Computed values

According to PBEsol, CdLa₃ in Pm-3m has a V/N of 30.5 Å³/atom.
At the SevenNet-0 (machine-learned potential) level, In₅PSb₄ in I-4 shows a V/N of 34.4 Å³/atom.
According to MACE-MPA-0 (machine-learned potential), Cu₂Pt₃ in R-3m (at 8 GPa) has a V/N of 13.8 Å³/atom.
At the HSE06 level, Mg₂Y in P6/mmm shows a V/N of 26.8 Å³/atom. In the lab, Mg2Y (P63/mmc) shows a volume of 25.65 Å³/atom (diffraction).
According to HSE06, chalcopyrite AgGaS2 in I-42d has a V/N of 21.7 Å³/atom. In experiments on AgGaS2 (I-42d), the volume is 21.30 Å³/atom (diffraction).
According to MACE-MPA-0 (machine-learned potential), Cu₂NiW in P4mm has a V/N of 12.8 Å³/atom.
According to PBEsol, AuNa₃O in Pm-3m (+1% biaxial strain in the (001) plane) has a V/N of 19.2 Å³/atom.
According to r²SCAN, Ga5PAsSb3 in R3m (+1.5% uniaxial strain along [11-20]) has a V/N of 26.1 Å³/atom.
According to PET-MAD-S 1.6 (machine-learned potential), Cu₂Mo in R-3m has a V/N of 13.1 Å³/atom.
At the r2SCAN+SOC level, FLaS₂Sr in P4/nmm shows a V/N of 24.3 Å³/atom.
According to AM05, Ba2OsBiO6 in R-3 (at 6 GPa) (remark: not the ground state) has a V/N of 14.6 Å³/atom.
According to PET-MAD-S 1.6 (machine-learned potential), AlInLi₂S₃Se in P1 (+0.8% biaxial strain in the (001) plane) has a V/N of 22.3 Å³/atom.
At the LDA level, wurtzite BeS in P63mc (+1.5% biaxial strain in the (11-20) plane) shows a V/N of 14.2 Å³/atom.
At the HSE06 level, cubic spinel zinc germanate shows a V/N of 10.4 Å³/atom. In the lab, Zn2GeO4 (R-3) shows a volume of 13.41 Å³/atom (diffraction).
At the MACE-MPA-0 (machine-learned potential) level, Eu10MgCd in I4/mmm shows a V/N of 39.4 Å³/atom.
At the rSCAN level, LaAlSeS in Pm (+1.6% biaxial strain in the (001) plane) shows a V/N of 24.3 Å³/atom.
At the TM level, SrSi2 in P-3m1 shows a V/N of 22.7 Å³/atom. In experiments on SrSi2 (P4132), the volume is 23.26 Å³/atom (diffraction).
According to r2SCAN+rVV10, Pt₈Re in I4/mmm has a V/N of 15.0 Å³/atom.
According to MACE-MPA-0+D3(BJ) (machine-learned potential), BaHf₂O₆Pb in Cm has a V/N of 15.8 Å³/atom.
According to LDA, Ni₅Zr in Cmmm (+1.6% uniaxial strain along [010]) has a V/N of 11.6 Å³/atom.
At the r²SCAN level, TaPdS2 in P-6m2 shows a V/N of 17.9 Å³/atom.
According to PBEsol, Ge₂Si₅Sn in Pmm2 has a V/N of 22.3 Å³/atom.
According to PBEsol, AlCo₃Ga₂ in P-3m1 has a V/N of 11.4 Å³/atom.
According to PET-OMAD-S (machine-learned potential), Ru7Pt in P-6m2 has a V/N of 13.5 Å³/atom.
At the rev-vdW-DF2 level, As₃B₂In₄Sb₃ in P3m1 shows a V/N of 27.6 Å³/atom.
At the HSE06 level, HfZr4Au in P4/mmm shows a V/N of 22.2 Å³/atom.
At the HSE06 level, Hg₃Se₄Zn in R3m shows a V/N of 27.8 Å³/atom.
At the r²SCAN level, CdMgSe₂ in P4/mmm shows a V/N of 21.9 Å³/atom.
According to MACE-MPA-0 (machine-learned potential), GeO₄Pt in Cmmm has a V/N of 10.7 Å³/atom.
According to HISS, Al₄TaTi₃ in C2/m has a V/N of 16.1 Å³/atom.
According to WC, GaO₂SY in P4mm has a V/N of 15.5 Å³/atom.
According to PBEsol, HfIrGe2 in P4/nmm has a V/N of 16.7 Å³/atom.